* In2GaAlO6 (No. 187), point defect In_{Ga}⁰, 40-site supercell, all Δμ = 0 relative to the elemental phases: DFT-PBEsol defect formation energy 1.45 eV
* HfSnSi2O8 (No. 82): DFT-PBEsol cell volume per atom 9.8 Å3/atom
* SnGeBr2I2 (No. 10), point defect Bi_{Sn}, substitution level 1/4: rVV10 length of lattice vector a 6.547 Å, lattice parameter b 4.290 Å, lattice parameter c 7.654 Å, average distance from the dopant site to its 6 nearest neighbors 3.193 Å, relative change in volume per atom 0.573 %
* NbH (No. 139): DFT (LDA) electronic density of states near the Fermi level (within about 0.2 eV) 0.542 states/eV per atom, ⟨vF⟩ 4.746 10⁵ m/s
* HfZrN2 (No. 129), point defect V_{Zr}⁰, 32-site supercell, all Δμ = 0 relative to the elemental phases: PET-OMAD-S (machine-learned potential) defect formation energy 3.13 eV
* GeBiSbTe4 (R3m), sheet, 1 layer: DFT (LDA) (remark: doubtful) IP 5.40 eV
* LT-TiPtGe, (110) slab, 10.5 Å thick film: optB88-vdW E_vac − E_CBM 4.44 eV
* HfZrO4 (No. 4), (001) slab, 10.6 Å thick film: DFT-PBE (remark: doubtful: the cells may differ in a second way, such as a distortion that only some of them made, so their differences needn't come from the stated change) average nearest-neighbor distance ⟨dNN⟩ 2.019 Å, height difference between the highest and lowest nuclei in the film 10.12 Å
* 1T-SnSe2, sheet, N = 3 layers: PBE+D3(BJ) IP 5.91 eV
* K2GeAs2 (No. 72), point defect V_{As}⁰, 30-atom simulation cell: DFT-r2SCAN net spin magnetization integrated over the cell 1 Bohr magnetons, highest spin magnetic moment among all atomic sites 0.083 Bohr magnetons
* Ga3Al2InN6 (No. 157): DFT-r2SCAN ε∞ (isotropic average) 5.242, n∞ (orientational average) 2.290, birefringence Δn (ne − no) 0.026
* ScInN2 (P4/mmm): DFT-PBE shear modulus (VRH average) 111.4 GPa, isotropic Young's modulus in the Voigt–Reuss–Hill (VRH) scheme 276.5 GPa, c11 354.5 GPa, c12 67.29 GPa, c13 120.1 GPa, c33 275.3 GPa
* MgHgSeTe (No. 160), (11-20) slab, 4.4 Å thick film: WC (remark: doubtful: it includes the strain energy of another functional's geometry) surface formation energy 0.25 J/m²
* TiVMnFe (No. 99): DFT-PBE ⟨vF⟩ 3.598 10⁵ m/s
* NaCl-type SnSe: PET-MAD-S 1.6 (machine-learned potential) polycrystalline longitudinal elastic wave velocity vl 3.766 km s⁻¹, S-wave velocity of the polycrystalline material 2.087 km s⁻¹, Debye temperature ΘD from the average sound velocity 229.5 K; vs experimental value: SnSe (Pnma): transverse speed of sound 1250 m/s (ultrasonic pulse echo); SnSe (phase not stated): Debye temperature 210 K (80 K); SnSe (α, Pnma): longitudinal speed of sound 2717 m/s
* GeSiO4 (C2221), In substituting for Ge, 1 in 4: DFT-PBEsol (remark: doubtful) net spin magnetization integrated over the cell 1 Bohr magnetons
* In3GaN4 (No. 6): DFT-PBE Ga–neighbour distance averaged over the 4 closest atoms 2.017 Å
* B1 KF: PET-MAD-S 1.6+D3(BJ) (machine-learned potential) cell volume per atom 18.5 Å3/atom; vs experimental value: volume 19.11 Å³/atom (diffraction)
* Li2GaPTe, (110) film, around 10 Å in thickness, indices relative to the ordered structure's axes, outermost Li exchanged for Na: DFT-PBE vacuum work function 2.51 eV
* 9R-ZnS: DFT-PBE cell volume per atom 20.1 Å3/atom; vs experimental value: ZnS (8-layer polytype, P63mc): volume 19.71 Å³/atom (diffraction)
* TiIrO4 (No. 65): vdW-DF-cx electronic density of states near the Fermi level (within about 0.2 eV) 0.367 states/eV per atom
* Cu2InAlSe4 (No. 164), (11-20) slab, 9.9 Å thick film: DFT-PBE IP 5.48 eV
* WMoN (Imma), (110) surface, 7.4 Å film: DFT-PBE (remark: doubtful: it includes the strain energy of another functional's geometry) surface formation energy 2.67 J/m²
* In3BN4 (P-43m): DFT-PBE (remark: doubtful) electronic density of states near the Fermi level (within about 0.4 eV) 0.023 states/eV per atom
* Ta3NbV2N6 (No. 143): DFT-PBE cell volume per atom 10.9 Å3/atom
* WSiC2 (No. 156): DFT-PBEsol electronic density of states near the Fermi level (within about 0.4 eV) 0.338 states/eV per atom
* CsRb3Cl4 (No. 229): DFT-r2SCAN (remark: doubtful: it includes the strain energy of another functional's geometry) energy of mixing ΔE_mix (reference states: RbCl and CsCl, both in space group Pm-3m) 9.978 meV per atom
* MnSe (C2/m), I substituting for Se, under +2% of biaxial strain in the (11-20) plane, 1 in 18: DFT-r2SCAN (remark: doubtful: it includes the strain energy of another functional's geometry) substitution energy E_sub 2.21 eV
* Ta2O5 (No. 65): DFT-PBEsol theoretical maximum gap around the Fermi energy 2.211 eV, theoretical highest occupied to lowest unoccupied eigenvalue gap 2.211 eV; vs experimental value: Ta2O5 (phase not stated): band gap 3.85 eV (crystalline)
* ZnAg3 (P63/mmc), Cu substituting for Zn, 25% Cu: DFT-r2SCAN length of lattice vector a 5.671 Å, lattice parameter c 4.694 Å, average distance from the dopant site to its 12 nearest neighbors 2.836 Å, relative change in volume per atom -0.885 %
* In2PSb (No. 156): r2SCAN+rVV10 electronic density of states near the Fermi level (within about 0.2 eV) 0.028 states/eV per atom
* In3Ga2P5 (I-4m2): DFT-PBE B0 65 GPa